Computed values

- Co₄NiSi₁₀ in #166, +2% (0001) biaxial strain: PBEsol atomic volume 12.9 Å³ per atom
- MgAl2ZrO6 in P4/mmm: LDA atomic volume 9.3 Å³ per atom
- HfPtSi₂ in #26, -2.4% (010) biaxial strain: r²SCAN DOS near EF (about ±0.2 eV) 0.443 states/eV per atom, strain energy per atom 10.11 meV/atom, average in-plane stress (tensile positive) -3.927 GPa
- ScLuTa₂O₈ in #3, [001] axis strained uniaxially by -1.5%: PBE (remark: doubtful) direction-averaged hole mass mh (harmonic mean) 2.148 m₀
- FeB2 in Pnma, +1% biaxial strain in the (010) plane: PBEsol lowest ω_opt(Γ) (< 0 if imaginary) 248.8 cm⁻¹
- Au2In6Sn in P-3m1, P-3m1 order with 17% unlike pairs: r²SCAN atomic volume 25.8 Å³ per atom
- ZnCdGa₄O₈ in #216: PBE (remark: doubtful) direction-averaged hole mass mh (harmonic mean) 1.957 m₀
- L12 LaSn3 in Pm-3m, +0.75% uniaxial strain along [001]: LDA average vF 6.026 10⁵ m/s, strain energy per atom 0.267 meV/atom, longitudinal stress in uniaxial tension (+) or compression (−) 0.408 GPa
- CdZn₂O₃ in #119, +1.5% (001) biaxial strain: PBEsol lattice parameter along the a axis 3.366 Å, unit cell dimension c 14.03 Å, ρ 6.083 g/cc, average nearest-neighbor distance 2.020 Å, smallest first-neighbour distance of oxygen 1.986 Å, longest O bond length in the first coordination shell 2.189 Å
- ordered Ta₀.₅Nb₀.₅N in #187, +4.5% strain along the [112̄0] axis, no transverse cell relaxation: PBEsol DOS near EF (about ±0.2 eV) 0.076 states/eV per atom, strain energy per atom 38.74 meV/atom, longitudinal stress in uniaxial tension (+) or compression (−) 24.78 GPa
- ZnTiO₃ (zinc metatitanate) in #12: LDA (remark: doubtful: it includes the strain energy of another functional's geometry) E_form -2.59 eV/atom; vs observed: ZnTiO3 (R-3): formation enthalpy -309.1 kcal/mol (298 K)
- BiSbO₄ (bismuth antimonate) in #115, external pressure of 12 GPa: MACE-MPA-0 (machine-learned potential) (remark: doubtful) atomic volume 12.0 Å³ per atom; vs observed: BiSbO4 (C2/c) at ambient pressure: volume 12.86 Å³/atom (293 K, diffraction)
- Ba₂SnTiO₆ in #123, relaxed from Pmmm: rigid-ion Morse (force field) energy per atom referenced to the P4/mmm structure 0.00 meV/atom
- GaSc₂Al₃N₆ in #38: PBEsol effective mass of electrons 0.40 m₀
- wurtzite AlP in P63mc, on the lattice of GaP: GW (G0W0@PBE) calculated VBM–CBM gap 2.82 eV; vs observed: unstrained AlP (F-43m): band gap 2.45 eV (300 K, indirect)
- Sn2Pt2S7Se in Cm, -1.5% uniaxial strain along [100]: PBE+D3(BJ) direction-averaged hole mass mh (harmonic mean) 0.543 m₀, strain energy per atom 0.407 meV/atom, longitudinal stress in uniaxial tension (+) or compression (−) -0.366 GPa
- InSc4N5 in R-3m: PBE calculated minimum vertical band gap 1.433 eV
- CuO (cupric oxide) in #186: PBEsol atomic volume 11.0 Å³ per atom; vs observed: CuO (C2/c): volume 10.13 Å³/atom (diffraction)
- Si2N2O in Cmc21, -1.2% biaxial strain in the (010) plane: PBEsol strain energy per atom 3.661 meV/atom, average in-plane stress (tensile positive) -3.859 GPa
- Ga₃Al₃N₄As₂ in #25, +2% strain along the [010] axis, no transverse cell relaxation: r²SCAN average nearest-neighbor distance 2.042 Å, smallest first-neighbour distance of arsenic 2.355 Å, longest As bond length in the first coordination shell 2.375 Å
- cubic Laves phase CaAl₂: PET-MAD-S 1.6 (machine-learned potential) lowest ω_opt(Γ) (< 0 if imaginary) 183.6 cm⁻¹
- CdZn3S3Se in R3m: GW (G0W0@PBE) calculated minimum vertical band gap 2.419 eV
- B2 iron rhodium: r²SCAN magnetic moment per atom 2.20 μB per atom; vs observed: saturation moment per atom 1.85 μB (CsCl-type, polycrystal, 52.0 at.% Rh; high-temperature ferromagnetic phase, extrapolated to 0 K, magnetization)
- Ta2O5 in Pmm2: PET-OMat-S (machine-learned potential) atomic volume 12.8 Å³ per atom; vs observed: Ta2O5 (Pmmm): volume 12.73 Å³/atom (diffraction)